[r2SCAN] K2RuH6 [P-3m1]: 50th-percentile optical transition energy = 5.202 eV
[HSE06+D3(BJ)] AlCl3 [P2_1/c, monoclinic], at 8 GPa: computed bandgap = 5.43 eV
[PBEsol0] Cd2PbS3 [P3m1, trigonal]: computed bandgap = 2.61 eV
[r2SCAN+rVV10] Mo2RhS2Se4 [P3m1] (remark: without LO-TO splitting): highest-frequency Γ mode without LO–TO splitting = 353 cm-1
[PET-MAD-S 1.6 (machine-learned potential)] SrH2F4 [Fddd]: ΔEf = -2.82 eV per atom
[optB88-vdW] Sn3SSeTe [C2, monoclinic], C2 order with 71% unlike pairs: ΔEf = -0.44 eV per atom
[PBEsol] CuAg3S2 [I4_1/a, tetragonal]: 50th-percentile optical transition energy = 3.300 eV
[PBEsol] Al3InNb12 [Pmmm, orthorhombic], +0.75% uniaxial strain along [010] (remark: doubtful: the average over energy may be far from the value at the Fermi level itself, and can even change the other way): density of states N(E) averaged over approximately EF ± 0.4 eV = 1.192 states/eV per atom
[MACE-MPA-0 (machine-learned potential)] CsCl-type ScCu: mean atomic volume = 17.3 A^3/atom [observed: volume 17.26 Å³/atom (diffraction)]
[PET-OMat-S (machine-learned potential)] HgLi8 [I4/mmm, tetragonal]: lowest optical phonon frequency at Γ (imaginary shown as negative) = 106.6 cm-1
[vdW-DF2] GaAuSe2 [C2/m, monoclinic], on the lattice of AuAlSe2: computed bandgap = 0.00 eV
[WC] NbAg2LiSe4 [P-42m, tetragonal]: mean atomic volume = 28.9 A^3/atom
[PBEsol+DMFT] W2V2S7Te [P3m1, trigonal]: computed bandgap = 0.00 eV
[r2SCAN] AlGa2ScN4 [Pm, monoclinic], at 2 GPa: CBM effective mass = 0.29 m_e
[Stillinger-Weber (force field)] Hg2SeTe [P-4m2], P-4m2 order with 67% unlike pairs: energy relative to the P-4m2 ordering with 33% unlike pairs = -0.609 meV/atom
[PBEsol] Cu2La2O5 [Pbam, orthorhombic], +1.2% biaxial strain in the (001) plane: computed bandgap = 0.00 eV
[PBEsol] Pt2PdCo3 [Amm2, orthorhombic], spins alternating (110) planes: mean atomic volume = 12.9 A^3/atom
[HSE06] Mg4BiSe2Cl [I4/mmm]: computed bandgap = 1.42 eV
[r2SCAN] Heusler SnCuNi2, +0.75% uniaxial strain along [001]: mean atomic volume = 13.0 A^3/atom [observed: unstrained SnCuNi2 (Fm-3m): volume 13.05 Å³/atom (diffraction)]
[r2SCAN+rVV10] Ge2AlTaO6 [R-3, rhombohedral], R-3 order with 0% unlike pairs (remark: doubtful: it includes the strain energy of another functional's geometry): energy relative to the ordered R3 structure = 167.8 meV/atom
[PET-OMAD-S (machine-learned potential)] Al6CuRu2 [C2/m, monoclinic]: mean atomic volume = 13.8 A^3/atom
[r2SCAN] TiW2Al6 [C222], at 9 GPa: cell length a = 4.787 Å, b-axis lattice constant = 8.266 Å, unit-cell edge length c = 6.706 Å, crystal density = 7.226 g/cc, mean NN distance = 2.587 Å, min. Ti–1NN distance = 2.665 Å
[r2SCAN] Zn4La [Cmcm, orthorhombic], +3.6% shear strain between [001] and [100]: density of states N(E) averaged over approximately EF ± 0.2 eV = 0.545 states/eV per atom, strain energy per atom = 4.291 meV/atom, shear stress component = 1.915 GPa
[PET-OMat-S (machine-learned potential)] Mg6S3SeTe2 [Cm, monoclinic] (remark: without LO-TO splitting): highest-frequency Γ mode without LO–TO splitting = 338 cm-1